Calculated properties

## AlAcO3 (Pm-3m)
PBE results
cell volume per atom: 11.7 Å3/atom

## Lu<sub>2</sub>O<sub>4</sub>TeZr (P4/mmm)
r2SCAN results
cell volume per atom: 15.2 Å3/atom

## Cl<sub>3</sub>InMn (Pm-3m)
r²SCAN+U results
cell volume per atom: 25.4 Å3/atom

## ClHf<sub>3</sub>N<sub>3</sub>Se (R-3m)
r²SCAN+rVV10 results
cell volume per atom: 15.6 Å3/atom

## TlLuO2 (R-3m)
r²SCAN+rVV10 results
cell volume per atom: 15.9 Å3/atom

## Cs<sub>2</sub>F<sub>6</sub>MnZn (P4/mmm)
r²SCAN+U results
cell volume per atom: 15.6 Å3/atom

## Ba<sub>3</sub>Fe<sub>2</sub>O<sub>6</sub> (I4/mmm)
r2SCAN results
cell volume per atom: 15.5 Å3/atom

## Cu<sub>2</sub>LiNaS<sub>2</sub> (Pmc2<sub>1</sub>)
r2SCAN results
cell volume per atom: 19.4 Å3/atom

## Cr<sub>2</sub>NaO<sub>4</sub> (Imma)
r²SCAN+U results
cell volume per atom: 11.0 Å3/atom

## B<sub>2</sub>Ir<sub>2</sub>Lu (P4/nmm), no spin
r2SCAN results
cell volume per atom: 13.0 Å3/atom

## Ca<sub>2</sub>FeNbO<sub>6</sub> (R3)
r²SCAN+U results
cell volume per atom: 11.9 Å3/atom

## β-barium hexafluorozirconate
r2SCAN results
cell volume per atom: 15.0 Å3/atom
expt.: volume 15.02 Å³/atom (293 K, diffraction)

## LuNi2Ge2 (I4/mmm)
PBE results
cell volume per atom: 15.9 Å3/atom

## C<sub>6</sub>TiW<sub>5</sub> (R-3m)
r2SCAN results
cell volume per atom: 10.3 Å3/atom

## BiCdIO<sub>2</sub> (Amm2)
r²SCAN+D4 results
cell volume per atom: 21.6 Å3/atom

## Co<sub>3</sub>LiTh<sub>2</sub> (P6<sub>3</sub>/mmc)
r2SCAN results
cell volume per atom: 17.1 Å3/atom

## AsMnTc (P4/nmm)
r2SCAN results
cell volume per atom: 16.0 Å3/atom

## GeMnO<sub>6</sub>Sr<sub>2</sub> (Fm-3m)
r2SCAN results
cell volume per atom: 11.0 Å3/atom

## Ba<sub>2</sub>O<sub>6</sub>SrW (Fm-3m)
PBE0 results
cell volume per atom: 15.9 Å3/atom

## CuSnF8 (C2/m)
optB86b-vdW results
cell volume per atom: 12.8 Å3/atom

## BeC<sub>4</sub>FeN<sub>4</sub>Sr<sub>4</sub> (C2/m)
r2SCAN results
cell volume per atom: 16.8 Å3/atom

## Os<sub>2</sub>Sc (Fd-3m)
r2SCAN results
cell volume per atom: 16.6 Å3/atom

## Al<sub>2</sub>MgP<sub>2</sub> (R-3m)
r2SCAN results
cell volume per atom: 19.5 Å3/atom

## CsFeTe<sub>3</sub>Zn (Ama2)
r²SCAN+rVV10 results
cell volume per atom: 33.9 Å3/atom